First-principles data

Within HSE06@PBE, Pt<sub>2</sub>TlS<sub>3</sub> (No. 164) (+1.5% biaxial strain in the (0001) plane) is found to have a calculated minimum direct energy gap of 1.586 eV.
Within SevenNet-l3i5 (machine-learned potential), TiMo<sub>2</sub>C<sub>3</sub> (No. 187) (+1.5% biaxial strain in the (0001) plane) is found to have an elastic strain energy of 9.311 meV/atom and a mean in-plane normal stress in the tension-positive convention of 9.317 GPa.
TaMoS<sub>4</sub> (No. 187) was studied in PBE+D3(BJ), where its heat of formation equals -1.08 eV/atom.
MgZnO<sub>2</sub> (No. 51) (+1% biaxial strain in the (100) plane) was studied in PBE+D3(BJ), where its lowest ω<sub>opt</sub>(Γ) (< 0 if imaginary) equals 74.39 cm-1 and its orientationally averaged electronic relative permittivity ε<sub>r</sub>,∞ equals 3.769.
Within MACE-MPA-0 (machine-learned potential), RuCu<sub>2</sub>Co<sub>3</sub> (No. 156) (remark: without LO-TO splitting) is found to have a maximum zone-center phonon frequency (no LO-TO splitting) of 243 cm-1.
Cd1 F3 H3 Pb1 (Pmmm, no. 47) was studied in PBEsol, where its average volume per atom equals 17.9 Å³ per atom.
In the lab, YBa2Cu3O7 (Pmmm) shows a = 3.821, b = 3.885, c = 11.676 Å (diffraction, on the paper's own axes). In the lab, unstrained YBa2Cu3O7 (Pmmm) shows a density of 6.383 g/cm³ (X-ray density). Within PBEsol, YBa<sub>2</sub>Cu<sub>3</sub>O<sub>7</sub> (No. 47) (+1% uniaxial strain along [100]) is found to have a unit-cell edge length a of 3.844 Å, a cell length b of 3.853 Å, a c-axis lattice parameter of 11.51 Å, a ρ of 6.489 g/cc, a ⟨d<sub>NN</sub>⟩ of 2.079 Å and a minimum distance from Ba to its nearest neighbors of 2.732 Å.
Sc<sub>2</sub>InAlN<sub>4</sub> (No. 123) was studied in PET-OMAD-S (machine-learned potential), where its average volume per atom equals 11.0 Å³ per atom.
Within MACE-MPA-0 (machine-learned potential), Y<sub>2</sub>TaNbO<sub>8</sub> (No. 5) is found to have a bulk modulus of 141 GPa.
Within vdW-DF, LiRhIn<sub>2</sub> (No. 225) is found to have an average volume per atom of 18.5 Å³ per atom.
Within r2SCAN, a two-dimensional structure of ZrPtS<sub>4</sub> is found to have a calculated minimum direct energy gap of 1.299 eV.
Within revPBE, MnVBi<sub>2</sub>Br<sub>2</sub> (No. 6) (remark: not the ground state) is found to have a total magnetic moment per atom of 1.08 μ_B/atom.
Within PBEsol, ScInN<sub>2</sub> (No. 166) (-1% biaxial strain in the (0001) plane) is found to have a unit-cell edge length a of 3.219 Å, a c-axis lattice parameter of 15.66 Å, a ρ of 6.657 g/cc, a ⟨d<sub>NN</sub>⟩ of 2.252 Å, a minimum distance from N to its nearest neighbors of 2.233 Å and a maximum first-shell bond length around nitrogen of 2.310 Å.
MgCd<sub>3</sub>S<sub>3</sub>Se (No. 6) was studied in PBE, where its average volume per atom equals 26.3 Å³ per atom.
A sheet of SnGeSe2 (+4.8% biaxial strain in its plane) was studied in PBE, where its effective mass of electrons equals 0.28 m₀.
Within PET-MAD-S 1.6 (machine-learned potential), InAuCu (No. 74) is found to have a bulk modulus of 88 GPa.
In experiments on NiSi (Pnma), the volume is 12.09 Å³/atom (diffraction). B2 nickel monosilicide was studied in LDA, where its average volume per atom equals 10.8 Å³ per atom.
SrMn<sub>2</sub>Sb<sub>2</sub>O<sub>7</sub> (No. 155) was studied in PBE+U, where its average volume per atom equals 18.2 Å³ per atom.
In experiments on InSb (zincblende, F-43m), the bulk modulus is 48 GPa (low-temperature limit). super-Cmcm indium monoantimonide was studied in LDA, where its bulk modulus equals 35 GPa.
MgCdTe<sub>2</sub> (No. 115) (-1.2% uniaxial strain along [001]) was studied in PBE+D3(BJ), where its elastic strain energy equals 0.315 meV/atom and its σ (uniaxial, tension positive) equals -0.231 GPa.
CoNi<sub>2</sub>Cu<sub>3</sub> (No. 47) (-3% uniaxial strain along [010], other dimensions held) was studied in PBE (remark: doubtful), where its elastic strain energy equals 7.674 meV/atom.
Sn2GeSiO8 (C2/m) was studied in rigid-ion Morse (force field), where its average volume per atom equals 10.4 Å³ per atom.
Within PBE, Ba2YNbO6 (Fm-3m) (-0.75% uniaxial strain along [111]) (remark: doubtful) is found to have a direction-averaged hole mass m<sub>h</sub> (harmonic mean) of 1.453 m₀.
Within PET-MAD-S 1.6 (machine-learned potential), ZrTi7N4 (Amm2) (-3% uniaxial strain along [001]) is found to have a lowest ω<sub>opt</sub>(Γ) (< 0 if imaginary) of 117.9 cm-1.